Simulation summary

formula & space group & theory & remark & formation energy [eV/atom] & lab value \\
\hline
ordered Zn0.75Mg0.25 & P6_3/mmc & HSE & doubtful: it includes the strain energy of another functional's geometry & -0.03 & - \\
ordered Cd0.2Hg0.8Se0.8Te0.2 & I-4m2 & MACE-MPA-0 (machine-learned potential) & - & -0.29 & - \\
InGaB3As5 & Cm & GGA-PBEsol & - & 0.08 & - \\
MgGaAsO & Pca2_1 & DFT-LDA & doubtful: it includes the strain energy of another functional's geometry & -1.42 & - \\
Zn3Al & C2/m & SevenNet-0 (machine-learned potential) & - & 0.01 & - \\
VPd2Cu & P4/mmm & SevenNet-l3i5 (machine-learned potential) & - & -0.24 & - \\
CuAuZnGeS4 & I-4 & PET-MAD-S 1.6 (machine-learned potential) & - & -0.44 & - \\
Ru2Ni4Al3Ge3 & I4/mmm & SOGGA & - & -0.48 & - \\
RuCoAl & Cmcm & MACE-MPA-0 (machine-learned potential) & - & -0.21 & - \\
calcium metaniobate & C2/m & SCAN & doubtful: it includes the strain energy of another functional's geometry & -3.03 & CaNb2O6 (Pbcn): formation enthalpy -2664 kJ/mol (powder, 298.15 K) \\
V5Fe & Cmmm & MACE-MPA-0 (machine-learned potential) & - & -0.10 & - \\
SrPdSb & P6_3/mmc & r²SCAN & - & -1.01 & - \\